DFT results

| Compound | Symmetry | Method | Remark | Result | experimental value |
|---|---|---|---|---|---|
| CaAg$_2$SnF$_8$ | #10 | DFT-r2SCAN | - | band gap pressure coefficient -40.1 meV/GPa; calculated change in band gap per unit volumetric strain 0.85 eV; calculated dE_g^dir/d ln V 0.93 eV; bulk modulus (K) 21.1 GPa | - |
| MgZnPdO4 | Imma | DFT-r2SCAN | - | band gap pressure coefficient 6.8 meV/GPa; calculated change in band gap per unit volumetric strain -1.09 eV; calculated dE_g^dir/d ln V -1.09 eV; bulk modulus (K) 159 GPa | - |
| Ba$_3$SrCa$_2$S$_6$ | #12 | r2SCAN+rVV10 | - | band gap pressure coefficient -39.5 meV/GPa; calculated change in band gap per unit volumetric strain 2.06 eV; calculated dE_g^dir/d ln V 2.15 eV; bulk modulus (K) 52.1 GPa | - |
| C13H23BN2 | P21 | r2SCAN+rVV10 | - | band gap pressure coefficient -20.6 meV/GPa; calculated change in band gap per unit volumetric strain 0.26 eV; calculated dE_g^dir/d ln V 0.23 eV; bulk modulus (K) 12.8 GPa | - |
| GeNb2O6 | C2/c | DFT-r2SCAN | - | band gap pressure coefficient -12.2 meV/GPa; calculated change in band gap per unit volumetric strain 1.33 eV; calculated dE_g^dir/d ln V 1.26 eV; bulk modulus (K) 108 GPa | - |
| BaMgF$_6$ | #12 | DFT-r2SCAN | - | band gap pressure coefficient -37.7 meV/GPa; calculated change in band gap per unit volumetric strain 2.05 eV; calculated dE_g^dir/d ln V 0.65 eV; log-log slope of magnetic moment versus volume 0.03; bulk modulus (K) 54.4 GPa | - |
| MgCoFe4O8 | R3m | r2SCAN+U | - | band gap pressure coefficient -18.2 meV/GPa; calculated change in band gap per unit volumetric strain 3.32 eV; calculated dE_g^dir/d ln V 1.39 eV; log-log slope of magnetic moment versus volume 0.14; bulk modulus (K) 182 GPa | - |
| Mg$_2$ZnWO$_6$ | #146 | DFT-r2SCAN | - | band gap pressure coefficient 1.2 meV/GPa; calculated change in band gap per unit volumetric strain -0.18 eV; calculated dE_g^dir/d ln V -0.37 eV; bulk modulus (K) 149 GPa | - |
| Sr$_6$Ni$_5$O$_{15}$ | #155 | r2SCAN+U | - | band gap pressure coefficient 1.1 meV/GPa; calculated change in band gap per unit volumetric strain -0.12 eV; calculated dE_g^dir/d ln V -0.40 eV; log-log slope of magnetic moment versus volume 0.24; bulk modulus (K) 115 GPa | - |
| Nd$_2$Mn$_3$Sb$_4$S$_{12}$ | #2 | DFT-r2SCAN | 4f levels left out; 4f moments left out | band gap pressure coefficient -109 meV/GPa; calculated change in band gap per unit volumetric strain 4.52 eV; calculated dE_g^dir/d ln V 3.98 eV; log-log slope of magnetic moment versus volume 0.10; bulk modulus (K) 41.3 GPa | - |
| zircon thorium germanate | - | DFT-r2SCAN | - | band gap pressure coefficient 18.6 meV/GPa; calculated change in band gap per unit volumetric strain -3.09 eV; calculated dE_g^dir/d ln V -4.06 eV; bulk modulus (K) 166 GPa | bulk modulus = 184 GPa (zircon, 300 K, high-pressure powder x-ray diffraction) |
| Mn$_2$Ti$_2$O$_7$ | #12 | r2SCAN+U | - | band gap pressure coefficient 11.7 meV/GPa; calculated change in band gap per unit volumetric strain -1.22 eV; calculated dE_g^dir/d ln V -1.13 eV; log-log slope of magnetic moment versus volume 0.20; bulk modulus (K) 104 GPa | - |
| Cu$_2$ZnSiTeSe$_3$ | #8 | DFT-r2SCAN | - | band gap pressure coefficient 55.4 meV/GPa; calculated change in band gap per unit volumetric strain -3.70 eV; calculated dE_g^dir/d ln V -3.70 eV; bulk modulus (K) 66.9 GPa | - |
| Pt$_2$IrO$_6$ | #12 | r2SCAN+rVV10 | - | band gap pressure coefficient -4.8 meV/GPa; calculated change in band gap per unit volumetric strain 0.26 eV; calculated dE_g^dir/d ln V 0.08 eV; log-log slope of magnetic moment versus volume -0.12; bulk modulus (K) 54.7 GPa | - |
| La$_2$SiO$_4$(CN$_2$) | #2 | DFT-r2SCAN | - | band gap pressure coefficient 21.3 meV/GPa; calculated change in band gap per unit volumetric strain -1.71 eV; calculated dE_g^dir/d ln V -1.72 eV; bulk modulus (K) 80.3 GPa | - |
| Sr2YAgS4 | P2/m | DFT-r2SCAN | - | band gap pressure coefficient -58.4 meV/GPa; calculated change in band gap per unit volumetric strain 3.59 eV; calculated dE_g^dir/d ln V 2.57 eV; bulk modulus (K) 61.5 GPa | - |
| BaGa2Te2S2 | Cccm | r2SCAN+rVV10 | - | band gap pressure coefficient -30.5 meV/GPa; calculated change in band gap per unit volumetric strain 0.89 eV; calculated dE_g^dir/d ln V 0.43 eV; bulk modulus (K) 29.3 GPa | - |
| Na$_2$Ca$_3$Br$_6$Cl$_2$ | #166 | r2SCAN+rVV10 | - | band gap pressure coefficient 133 meV/GPa; calculated change in band gap per unit volumetric strain -2.47 eV; calculated dE_g^dir/d ln V -2.26 eV; bulk modulus (K) 18.6 GPa | - |
| BaTe$_2$ (barium ditelluride) | #140 | r2SCAN+rVV10 | - | band gap pressure coefficient -13.2 meV/GPa; calculated change in band gap per unit volumetric strain 0.44 eV; calculated dE_g^dir/d ln V -0.40 eV; bulk modulus (K) 33.2 GPa | - |
| CuCrW$_2$O$_8$ | #15 | r2SCAN+U | - | band gap pressure coefficient 1.9 meV/GPa; calculated change in band gap per unit volumetric strain -0.32 eV; calculated dE_g^dir/d ln V -0.29 eV; log-log slope of magnetic moment versus volume 0.18; bulk modulus (K) 168 GPa | - |
| BaMgZn$_2$F$_8$ | #2 | DFT-r2SCAN | - | band gap pressure coefficient 29.5 meV/GPa; calculated change in band gap per unit volumetric strain -1.47 eV; calculated dE_g^dir/d ln V -1.21 eV; bulk modulus (K) 49.8 GPa | - |
| Cu$_2$CoO$_3$ | #59 | r2SCAN+U | - | band gap pressure coefficient 2.7 meV/GPa; calculated change in band gap per unit volumetric strain -0.27 eV; calculated dE_g^dir/d ln V 0.33 eV; log-log slope of magnetic moment versus volume 0.16; bulk modulus (K) 98.3 GPa | - |
| MnSnF$_6$ | #148 | r2SCAN+U | - | band gap pressure coefficient -24.2 meV/GPa; calculated change in band gap per unit volumetric strain 0.30 eV; calculated dE_g^dir/d ln V 0.30 eV; log-log slope of magnetic moment versus volume -0.01; bulk modulus (K) 12.5 GPa | - |
| La$_2$OSe$_2$ | #62 | r2SCAN+rVV10 | - | band gap pressure coefficient -39.9 meV/GPa; calculated change in band gap per unit volumetric strain 2.31 eV; calculated dE_g^dir/d ln V 2.31 eV; bulk modulus (K) 57.8 GPa | - |